formula & symmetry & functional & result & experimental value \\
\hline
kesterite Cu2GeS4Zn & - & r2SCAN & calculated direct gap E_g^dir 1.02 eV & band gap = 2.11 eV (10 K, optical transmission) \\
Na2O9Ti4 & P-3c1, #165 & HSE06 & calculated direct gap E_g^dir 4.80 eV & - \\
wurtzite BP & - & HSE06 & calculated direct gap E_g^dir 3.62 eV; crystallographic density D_x 3.00 g cm⁻³; formation energy ΔE_cp relative to the most competing phases 13 meV atom⁻¹ & BP (F-43m): smallest direct gap = 4.25 eV (film, photo- and electroreflectance); BP (cubic, F-43m): density = 2.97 g/cm³ (theoretical density) \\
LiMg4InO6 & Cmmm & r2SCAN+rVV10 & calculated direct gap E_g^dir 3.66 eV & - \\
CuLuS3Sr & Cmcm, #63 & HSE06 & calculated direct gap E_g^dir 2.49 eV & - \\
Ga4O12Zr3 & C2/m, #12 & HSE06 & calculated direct gap E_g^dir 4.99 eV; calculated E_g (with SOC) 4.97 eV; crystallographic density D_x 5.34 g cm⁻³; formation energy ΔE_cp relative to the most competing phases 50 meV atom⁻¹ & - \\
ordered Mg0.75Cd0.25S & Pmn2_1, #31 & HSE06 & calculated direct gap E_g^dir 3.93 eV & - \\
NaO4RbSc2 & P6_3/mmc, #194 & HSE06 & calculated direct gap E_g^dir 5.89 eV; calculated E_g (with SOC) 5.29 eV; crystallographic density D_x 4.15 g cm⁻³; formation energy ΔE_cp relative to the most competing phases 13 meV atom⁻¹ & - \\
InLiSe3SiTe & P1, #1 & HSE06 & calculated direct gap E_g^dir 2.55 eV; calculated E_g (with SOC) 2.43 eV & - \\
Ba3O4Pt & I4/mmm, #139 & HSE06 & calculated direct gap E_g^dir 3.07 eV; calculated E_g (with SOC) 2.89 eV & - \\
ordered CaTe0.5Se0.5 & R-3m, #166 & HSE06 & calculated direct gap E_g^dir 3.28 eV; calculated E_g (with SOC) 2.02 eV & - \\
ordered Cd0.5Zn0.5F2 & I4_1/a, #88 & HSE06 & calculated direct gap E_g^dir 5.97 eV & - \\